DFT results

1. KTlSn$_{2}$Br$_{6}$ (space group R3, no. 146): DFT (PBEsol) static dielectric constant ε$_{0}$ 41
2. ZnAlBO$_{4}$ (space group I-4, no. 82), +1.6% biaxial strain in the (001) plane, other dimensions held: DFT (PBEsol) lowest ω$_{opt}$(Γ) (< 0 if imaginary) 170.2 cm^-1, ⟨ε$_{∞}$⟩ 3.201, static refractive index n(0) averaged over directions 1.789, birefringence Δn (n$_{e}$ − n$_{o}$) -0.011
3. CdZnGeSe$_{4}$ (space group I-4, no. 82): optB88-vdW (remark: doubtful: it includes the strain energy of another functional's geometry) ΔE$_{f}$ -0.5 eV atom⁻¹
4. Mg$_{3}$Ga (space group Pm-3m, no. 221): optPBE-vdW density of states within about 0.2 eV of the Fermi energy 0.398 states/eV per atom, mean Fermi velocity ⟨v$_{F}$⟩ 10.36 10⁵ m/s
5. H$_{4}$SnAs$_{2}$F$_{2}$ (space group C2/m, no. 12): DFT-LDA (remark: without LO-TO splitting) ω$_{max}$(Γ) 2186 cm^-1
6. Ga$_{4}$AsBi$_{3}$ (space group I-42m, no. 121): vdW-DF3-opt2 theoretical band gap 0.0 eV
7. Cu3AgIn (space group Cm): vdW-DF3-opt1 atomic volume 14 Å³ per atom
8. wolframite-type NiWO$_{4}$: PBEsol+DMFT (remark: not the ground state) theoretical band gap 3.2 eV; vs experiment: optical gap 3.0 eV (from a Tauc plot that assumes an indirect gap, at room temperature, by optical absorption, on a platelet of compacted powder)